First-principles data

Crystal, Symmetry, Method, Result, experimental value
Ti2Ru, "I4/mmm, tetragonal", r2SCAN meta-GGA, minimum titanium–ruthenium bond distance d_min 2.64 Å, -
SrFeSn3, "I4mm, tetragonal", r2SCAN + spin-orbit coupling, MAE density -0.92 MJ/m³; magnetic anisotropy ΔE -0.74 meV per magnetic atom; spin-only saturation magnetization μ₀M_s 0.18 T, -
La10Ga3Bi3, "P-62m, hexagonal", r2SCAN meta-GGA, magnitude of CQ(Bi) 232 MHz; frequency of the uppermost Bi NQR line 38.0 MHz, -
Sc2ZrGa3, "Cmmm, orthorhombic", r2SCAN meta-GGA, scandium 3d occupation number per atom 1.9; normalized first moment of the occupied Sc 3d projected density of states about EF -2.11 eV; zirconium 4d occupation number per atom 3.2; normalized first moment of the occupied Zr 4d projected density of states about EF -2.21 eV; gallium 4s occupation number per atom 1.2; normalized first moment of the occupied Ga 4s projected density of states about EF -6.95 eV, -
Yb5Au3, "I4/mcm, tetragonal", r2SCAN meta-GGA, real permittivity ε′ at 633 nm -7.8; imaginary part of the dielectric function at 633 nm 16, -
NaBaInSe3, "Cmcm, orthorhombic", r2SCAN+rVV10, theoretical band-gap energy 1.55 eV, -
SmOsSi3, "I4mm, tetragonal", r2SCAN meta-GGA, "ħω_p 4.32 eV; r.m.s. Fermi speed 5.90 ×10⁵ m/s; ρλ 16.9 ×10⁻¹⁶ Ω m²; lowest free-carrier plasma energy 3.90 eV; ωp,max 5.05 eV; resistivity × MFP along the best axis 12.1 ×10⁻¹⁶ Ω m²", -
silver niobium oxide, "Cmcm, orthorhombic", HSE06 hybrid DFT, theoretical direct band gap 2.42 eV; theoretical E_gap with SO coupling 2.36 eV, "AgNbO3 (Pbcm): optical gap = 2.8 eV (roughly, at an unstated temperature, by optical absorption, on a polycrystal); AgNbO3 (perovskite): band gap = 2.7 eV (approximate value)"